First-principles data

Compound	Symmetry	Theory	Result	experiment
Sr6AlIr2O12	C2/m	r2SCAN	elastic constant (C44) 68.7 GPa; elastic constant (C55) 67.8 GPa; elastic constant (C66) 88.8 GPa; elastic constant (C15) -0.8 GPa; elastic constant (C25) -0.3 GPa; elastic constant (C35) 1.2 GPa	-
high-temperature hexagonal BaAl2O4	-	r2SCAN	bulk over shear modulus 2.35; longitudinal sound speed 6.02 km/s; transverse sound speed 3.13 km/s; mean sound speed 3.51 km/s; Debye temperature 424 K; minimum lattice thermal conductivity 1.1 W/(m K)	BaAl2O4 (P63): Debye temperature 428 K (polycrystal, calorimetric, relaxation calorimetry)
ordered Sr0.5Ca0.5S	No. 123	r2SCAN+rVV10	calculated least direct gap 2.78 eV	-
C14 MgCo2	P63/mmc	r2SCAN	permittivity at 633 nm (ε1) -8.7; permittivity at 633 nm (ε2) 16	-
AgTeSe	No. 107	r2SCAN+rVV10	states at Fermi level with spin-orbit coupling 0.40 per eV per atom	-
Ba3Ga2Ge2	No. 12	r2SCAN	unscreened plasma energy of free electrons 2.06 eV; least unscreened plasma energy over polarisations 1.48 eV; lowest plasmon 10.47 eV; sunlight absorbed by an opaque piece 57 %; daylight through a 10 nm film 32 %; width of hyperbolic range 0.00 eV	-
Ag5Se2S	Imm2	r2SCAN	shear modulus 9.7 GPa; Young's modulus 27.3 GPa; Poisson ratio 0.40; density 6.91 g/cm³; hydrostatic bulk modulus 45.3 GPa; universal anisotropy index 0.84	-
ZrCoPtZn	F-43m	r2SCAN	calculated band gap 0.00 eV	-
MgAg6In2	No. 136	r2SCAN	permittivity at 633 nm (ε1) -16; permittivity at 633 nm (ε2) 15	-
Ni5Ir4	I4/mmm	r2SCAN	volume 12.3 Å³/atom	-
Bi2MgO4	No. 135	r2SCAN	gap slope with pressure -64.7 meV/GPa; calculated gap slope with log volume 3.53 eV; calculated least direct gap slope with log volume 3.53 eV; hydrostatic bulk modulus 54.6 GPa	-
K2UTiTe4	No. 10	HSE06	calculated least direct gap 0.83 eV	-
Fe2GeO5	No. 2	r2SCAN+U	bulk over shear modulus 1.92; longitudinal sound speed 7.00 km/s; transverse sound speed 3.88 km/s; mean sound speed 4.33 km/s; Debye temperature 578 K; minimum lattice thermal conductivity 1.7 W/(m K)	-
CuInSn	No. 12	r2SCAN	nearest neighbours (Cu–Cu) 2.54 Å; nearest neighbours (Cu–Sn) 2.65 Å; nearest neighbours (Cu–In) 2.75 Å	-
Sr2Pd6Si	No. 166	r2SCAN	shear modulus 31.0 GPa; Young's modulus 84.8 GPa; Poisson ratio 0.37; density 8.37 g/cm³; hydrostatic bulk modulus 107 GPa; universal anisotropy index 0.35	-
TaRh5In4	No. 123	r2SCAN	absorption of a small sphere in water (400 to 700 nm) 17 μm²/μm³; absorption of a small sphere in water (700 to 1350 nm) 5.6 μm²/μm³	-
La2Ir4Ga3Ge	P-4m2	r2SCAN	quadrupole coupling size (Ge) 12.8 MHz; highest NQR line (Ge) 2.14 MHz	-
Ba2In15Bi2	No. 166	r2SCAN	states at the Fermi level 0.44 per eV per atom	-
Rh4Sn3Bi	No. 6	r2SCAN	reflectance (450 nm) 46 %; reflectance (550 nm) 52 %; reflectance (633 nm) 56 %; reflectance (650 nm) 57 %	-
TiVAt6	No. 162	r2SCAN+rVV10	largest spin moment within a sphere 2.45 μB	-
Ag3TcCl7	No. 8	r2SCAN+rVV10	distance to the next valence band of its spin 0.10 eV	-
CaC8O4F4·4H2O	No. 11	r2SCAN+rVV10	hole mass (at 2° from a) 6.2 m_e; hole mass (at 2° from the normal to the ab plane) 31 m_e	-
Na2Cr3Cl8	No. 12	r2SCAN+U+rVV10	electron density of states mass 14 m_e; effective density of conduction states at 300 K 1.3e+21 per cm³; distance to the next conduction band of its spin 0.04 eV; hole mass 33 m_e; hole density of states mass 17 m_e; effective density of valence states at 300 K 1.7e+21 per cm³	-
Ag8TiSe6	No. 31	r2SCAN	electrons per atom (filled shells, Ag 4d) 9.8; band centre from the valence band top (filled shells, Ag 4d) -3.61 eV; electrons per atom (filled shells, Ti 3d) 2.7; band centre from the valence band top (filled shells, Ti 3d) -2.09 eV; electrons per atom (filled shells, Se 4p) 4.8; band centre from the valence band top (filled shells, Se 4p) -2.66 eV	-
Ba2HfTiO6	No. 99	r2SCAN	mean Bader basin volume (Ba) 21.4 Å³; mean Bader basin volume (Hf) 9.8 Å³; mean Bader basin volume (Ti) 7.1 Å³; mean Bader basin volume (O) 13.1 Å³	-
Ba3HfIr2O9	No. 194	r2SCAN	reflectance (450 nm) 13 %; reflectance (550 nm) 28 %; reflectance (633 nm) 24 %; reflectance (650 nm) 22 %	-
YScInAl	No. 99	r2SCAN	electrons per atom (filled shells, In 5p) 2.3; band centre from the Fermi level (filled shells, In 5p) -2.58 eV; electrons per atom (filled shells, Al 3p) 2.3; band centre from the Fermi level (filled shells, Al 3p) -2.49 eV	-
FeNi4Pt3	No. 71	r2SCAN	field gradient Vzz (Fe) -1.78 ×10²¹ V/m²; field gradient's asymmetry (Fe) 0.19	-
KFeAs2O7	P-1	r2SCAN+U	formation energy -1.68 eV/atom	-
Y3GeTe2	P-3m1	r2SCAN+rVV10	states at Fermi level with spin-orbit coupling 0.31 per eV per atom	-
LiH2SI	No. 51	r2SCAN+rVV10 shifted to the HSE06 gap	refractive index at 589 nm (along a) 1.84; refractive index at 589 nm (along b) 1.96; refractive index at 589 nm (along c) 2.05	-
HfFe3B2	No. 191	r2SCAN	bulk modulus 234 GPa	-